Computed values

| crystal | symmetry | theory | result | observed |
|---|---|---|---|---|
| monoclinic HfO2 | - | r²SCAN | dω/dP of the highest-frequency phonon 3.2 cm-1/GPa; Grüneisen constant of the highest-frequency vibration 0.81; K 195 GPa | bulk modulus 195 GPa (X-ray diffraction under pressure) |
| Ruddlesden-Popper Ba2O4Zr | - | r²SCAN | dω/dP of the highest-frequency phonon 4.8 cm-1/GPa; Grüneisen constant of the highest-frequency vibration 1.05; lowest mode gamma of vibrations at 50 cm-1 or higher -0.16; K 116 GPa | - |
| α-LaS2 | P21/c, #14 | r²SCAN | dω/dP of the highest-frequency phonon -1.6 cm-1/GPa; Grüneisen constant of the highest-frequency vibration -0.27; lowest mode gamma of vibrations at 50 cm-1 or higher -0.27; K 73 GPa | - |
| monoclinic ClO8Pr3Si2 | C2/c, #15 | r²SCAN | dω/dP of the highest-frequency phonon 4.7 cm-1/GPa; Grüneisen constant of the highest-frequency vibration 0.51; lowest mode gamma of vibrations at 50 cm-1 or higher -2.0; K 112 GPa | - |
| ZnCN2 | I-42d | r²SCAN | dω/dP of the highest-frequency phonon 8.9 cm-1/GPa; Grüneisen constant of the highest-frequency vibration 0.24; lowest mode gamma of vibrations at 50 cm-1 or higher -2.0; K 58 GPa | - |
| LuNiO3 perovskite | P21/c, #14 | r²SCAN+U | dω/dP of the highest-frequency phonon 5.8 cm-1/GPa; Grüneisen constant of the highest-frequency vibration 1.93; lowest mode gamma of vibrations at 50 cm-1 or higher 0.85; K 201 GPa | - |
| CaMn(CO3)2 | R-3 | r²SCAN+U | dω/dP of the highest-frequency phonon 5.3 cm-1/GPa; Grüneisen constant of the highest-frequency vibration 0.34; lowest mode gamma of vibrations at 50 cm-1 or higher -2.6; K 91 GPa | - |
| FeAl3Si2 | Pbcn | r²SCAN | dω/dP of the highest-frequency phonon 5.1 cm-1/GPa; Grüneisen constant of the highest-frequency vibration 1.31; lowest mode gamma of vibrations at 50 cm-1 or higher 0.5; K 125 GPa | - |
| monoclinic O6PbV2 | C2/m, #12 | r²SCAN+rVV10 | dω/dP of the highest-frequency phonon 2.1 cm-1/GPa; Grüneisen constant of the highest-frequency vibration 0.08; lowest mode gamma of vibrations at 50 cm-1 or higher -0.12; K 36 GPa | O6PbV2 (Pnma): bulk modulus 86.1 GPa (synchrotron powder X-ray diffraction under pressure in neon) |
| monoclinic CaFe3O13P3 | P21/m, #11 | r²SCAN+U | dω/dP of the highest-frequency phonon 4.2 cm-1/GPa; Grüneisen constant of the highest-frequency vibration 0.35; lowest mode gamma of vibrations at 50 cm-1 or higher -6.5; K 99 GPa | - |
| orthorhombic Al2LuNi | Cmcm, #63 | r²SCAN | dω/dP of the highest-frequency phonon 4.7 cm-1/GPa; Grüneisen constant of the highest-frequency vibration 1.32; lowest mode gamma of vibrations at 50 cm-1 or higher 0.91; K 105 GPa | - |
| triclinic B6Ba2O12Zn | P-1, #2 | r²SCAN | dω/dP of the highest-frequency phonon 4.9 cm-1/GPa; Grüneisen constant of the highest-frequency vibration 0.10; K 32 GPa | - |
| Cs2MgFe(CN)6 | Fm-3m | r²SCAN | dω/dP of the highest-frequency phonon 12.1 cm-1/GPa; Grüneisen constant of the highest-frequency vibration 0.30; lowest mode gamma of vibrations at 50 cm-1 or higher -0.62; K 55 GPa | - |
| tetragonal B2CS | I-42d, #122 | r²SCAN | dω/dP of the highest-frequency phonon 5.2 cm-1/GPa; Grüneisen constant of the highest-frequency vibration 1.14; lowest mode gamma of vibrations at 50 cm-1 or higher 0.55; K 220 GPa | - |
| SrIrP | P213 | r²SCAN | dω/dP of the highest-frequency phonon 6.0 cm-1/GPa; Grüneisen constant of the highest-frequency vibration 1.58; lowest mode gamma of vibrations at 50 cm-1 or higher -0.1; K 108 GPa | - |
| orthorhombic BiInTe | Pnma, #62 | r²SCAN+rVV10 | dω/dP of the highest-frequency phonon 3.6 cm-1/GPa; Grüneisen constant of the highest-frequency vibration 0.43; lowest mode gamma of vibrations at 50 cm-1 or higher -0.5; K 21 GPa | - |
| hexagonal BaCuSb | P63/mmc, #194 | r²SCAN+rVV10 | dω/dP of the highest-frequency phonon 6.9 cm-1/GPa; Grüneisen constant of the highest-frequency vibration 2.10; lowest mode gamma of vibrations at 50 cm-1 or higher 0.3; K 51 GPa | - |
| monoclinic ordered Ga0.75Al0.25N | Pm, #6 | r²SCAN | dω/dP of the highest-frequency phonon 4.5 cm-1/GPa; Grüneisen constant of the highest-frequency vibration 1.26; lowest mode gamma of vibrations at 50 cm-1 or higher -0.3; K 201 GPa | - |
| orthorhombic BiO7Ti8 | Cmmm, #65 | r²SCAN | dω/dP of the highest-frequency phonon 4.6 cm-1/GPa; Grüneisen constant of the highest-frequency vibration 1.33; K 164 GPa | - |
| cubic CeMgNi4 | F-43m, #216 | r²SCAN | dω/dP of the highest-frequency phonon 5.3 cm-1/GPa; Grüneisen constant of the highest-frequency vibration 2.36; lowest mode gamma of vibrations at 50 cm-1 or higher 0.2; K 137 GPa | - |
| tetragonal BaP2Zn2 | I4/mmm, #139 | r²SCAN | dω/dP of the highest-frequency phonon 5.2 cm-1/GPa; Grüneisen constant of the highest-frequency vibration 1.03; lowest mode gamma of vibrations at 50 cm-1 or higher 0.96; K 60 GPa | - |
| orthorhombic Lu2O5Zr | Cmcm, #63 | r²SCAN | dω/dP of the highest-frequency phonon 5.9 cm-1/GPa; Grüneisen constant of the highest-frequency vibration 1.31; lowest mode gamma of vibrations at 50 cm-1 or higher -5.1; K 159 GPa | - |
| triclinic ordered CuIn0.5Al0.5Se0.5S1.5 | P1, #1 | r²SCAN | dω/dP of the highest-frequency phonon 7.7 cm-1/GPa; Grüneisen constant of the highest-frequency vibration 1.40; lowest mode gamma of vibrations at 50 cm-1 or higher -0.7; K 76 GPa | - |
| orthorhombic Ni4Sc3Si4 | Immm, #71 | r²SCAN | dω/dP of the highest-frequency phonon 3.6 cm-1/GPa; Grüneisen constant of the highest-frequency vibration 1.37; lowest mode gamma of vibrations at 50 cm-1 or higher 1.3; K 151 GPa | - |